{"compound": "ordered MgS0.5Se0.5", "space_group": "R3m, #160", "method": "hybrid DFT (HSE06)", "remark": "doubtful: it includes the strain energy of another functional's geometry", "ΔE relative to the P-4m2 configuration [meV per atom]": 2.378}
{"compound": "rocksalt potassium fluoride", "system": "(111)-plane biaxial strain: +2.4%", "method": "PBEsol+D3(BJ)", "volume per atom [Å³ per atom]": 18, "measured": "unstrained KF (Fm-3m): volume = 19.11 Å³/atom (diffraction)"}
{"compound": "TiVO4", "space_group": "Pc", "system": "+1% uniaxial strain along [001]", "method": "DFT-PBE", "longest V–X distance (X = first-shell neighbor) [Å]": 2.046, "mean transverse strain ε_trans [%]": -0.346}
{"compound": "La2ZrTiO7", "space_group": "Cmc21, #36", "system": "uniaxially strained by +2% along [100]", "method": "DFT-PBEsol", "volume per atom [Å³ per atom]": 14}